DFT results

indium(I) iodide (InI) (Cmcm, no. 63), (001)-oriented surface, 7.0 Å slab; r2SCAN; ionization potential (IP) 5.47 eV
stishovite (SiO2) (P42/mnm), (110) surface, 11.8 Å film; PBE; calculated minimum vertical band gap 4.050 eV [lab value: bulk SiO2 (P42/mnm): optical gap 8.75 eV (single crystal, 290 K, optical absorption threshold)]
AlB3N2P2 (Cm, no. 8), two-dimensional (2D) nanosheet, 2L; PBE+D3(BJ); cleavage energy 0.40 J m-2
zinc-blende InAs (F-43m), neutral As vacancy, 32-atom cell; r2SCAN+D4; highest spin magnetic moment among all atomic sites 0.048 μB
Cu4Zn (I4/m), (110) surface, 8.2 Å film; rSCAN; work function Φ 4.36 eV
ordered Mg0.5Zn0.5F2 (P-42_1m, no. 113); PBE; bulk elastic modulus 96 GPa
GeSi2N4 (P2_1/m, no. 11), (010)-oriented surface, 5.9 Å slab; PBE (remark: doubtful: it includes the strain energy of another functional's geometry); specific surface energy 2.32 J m-2
WO3 (Pmmn), Ta substituting for W, under -1% of biaxial strain in the (100) plane, 1 in 8; PBEsol; lattice parameter a 5.284 Å; unit-cell edge length b 5.401 Å; lattice parameter c 3.875 Å; ⟨dNN⟩ (dopant site, 6-fold coordination) 1.961 Å; per-atom volume change ΔV/V0 0.864 %